Ge3N4 (space group I-43d) by HSE06@PBE => theoretical bandgap energy 3.3 eV
Pt3PdGeSi3 (space group Pm, No. 6), constrained to the Pt3NiGeSi3 lattice by optB88-vdW => theoretical bandgap energy 0.0 eV
rock-salt TbN, +0.8% [111] uniaxial strain by PET-OMat-S (machine-learned potential) => V/N 15 A^3/atom; vs expt.: unstrained TbN (Fm-3m): volume 15.01 Å³/atom (diffraction)
Z-phase NbCrN by rev-vdW-DF2 => theoretical bandgap energy 0.0 eV
TiSiO4 (space group F-43m, No. 216) by GGA-PBE => formation energy -2.9 eV per atom
HfTaSi2 (space group P4/mmm, No. 123) by MACE-MPA-0 (machine-learned potential) => elastic constant C44 39.53 GPa, ν_H 0.266, polycrystalline longitudinal sound velocity 4.823 km/s, polycrystalline transverse sound velocity 2.723 km/s, θ_D from the mean sound velocity 345.8 K
PdHgPb4 (space group I422, No. 97), -1% [001] uniaxial strain by optB88-vdW => density of states N(E) averaged over approximately E_F ± 0.2 eV 0.410 states/eV per atom, energy relative to the unstrained structure 0.372 meV atom⁻¹, uniaxial stress (+ tensile, − compressive) -0.470 GPa
ScReC2 (space group P63/mmc, No. 194) by PET-OMat-S (machine-learned potential) => formation energy -0.4 eV per atom
LaBiAl2O6 (space group Imm2, No. 44) by GGA-PBEsol => ρ_calc 7.601 g/cc, mean NN distance 2.000 Å, unit cell dimension a 5.352 Å, b-axis length 7.528 Å, cell length c 5.398 Å, mean Bi-site bond distance (CN = 5) 2.421 Å
NbSiC2 (space group P3m1, No. 156) by PET-OMat-S (machine-learned potential) => bulk elastic modulus 185 GPa
CdSeMoO6, two-dimensional structure by GGA-PBEsol => ionization potential 8.5 eV
GeTi2VO8 (space group Cmm2, No. 35) by revPBE (remark: doubtful: it includes the strain energy of another functional's geometry) => formation energy -2.4 eV per atom
AgYSe2 (space group P3m1, No. 156) by GGA-PBEsol => directionally averaged hole effective mass (harmonic mean) 0.457 m_e
In2GaAs3 (space group Imm2, No. 44), constrained to the In2GaP3 lattice by HSE => theoretical lowest direct bandgap 1.318 eV
WSnS4 (space group P-6m2, No. 187) by rVV10 => V/N 21 A^3/atom
wurtzite HgS (space group P63mc, No. 186) by GGA-PBE (remark: doubtful) => elastic constant C44 12.87 GPa, ν_H 0.363, polycrystalline longitudinal sound velocity 3.131 km/s, polycrystalline transverse sound velocity 1.452 km/s, θ_D from the mean sound velocity 162.2 K; vs expt.: HgS (cinnabar, P3121): longitudinal speed of sound 2.4 km/s, transverse speed of sound 1.27 km/s; HgS (phase not stated): Debye temperature 152 K (calorimetric, extrapolated to 0 K)